{"compound": "ZrGeTe", "space_group": "P4/nmm", "method": "hybrid DFT (HSE06)", "computed energy band gap [eV]": 0.0, "expt.": "band gap 0 eV (tetragonal ZrSiS-type (PbFCl-type), metallic, no gap)"}
{"compound": "ZnCaO₂", "space_group": "R3m", "system": "ordering with R3m symmetry, 38% of pairs unlike", "method": "r2SCAN+D3(BJ)-ATM", "CBM effective mass [m₀]": 0.42}
{"compound": "HfSTe", "system": "sheet, -1.2% biaxial strain in its plane", "method": "DFT (PBEsol)", "computed energy band gap [eV]": 0.0}
{"compound": "Co₄B₃", "space_group": "C2/c", "method": "PET-OMat-S (machine-learned potential)", "bulk elastic modulus [GPa]": 260}
{"compound": "In3GaSe4", "space_group": "P3m1", "system": "-1% biaxial strain in the (0001) plane", "method": "PBE+D3(BJ)", "remark": "without LO-TO splitting", "top zone-centre optical mode [cm^-1]": 261}
{"compound": "α-PbCsI₃", "space_group": "Pm3̄m", "system": "under an applied pressure of 4 GPa", "method": "DFT (PBE)", "remark": "without LO-TO splitting", "top zone-centre optical mode [cm^-1]": 128}
{"compound": "Ni₄Nb₅As₄", "space_group": "I4/m", "method": "DFT (PBE)", "volume [Å3/atom]": 15}
{"compound": "ZnCdIn4Se8", "space_group": "C2", "system": "-0.5% uniaxial strain along [001]", "method": "DFT (r2SCAN)", "largest Se–ligand distance in the first coordination shell [Å]": 2.652, "⟨ε_⊥⟩ [%]": 0.120}